Computed values

As measured, PdLi2O2 (Immm) has a volume of 10.41 Å³/atom (diffraction). According to MACE-MPA-0 (machine-learned potential), PdLi2O2 (Immm, orthorhombic) has an atomic volume of 11 A^3/atom.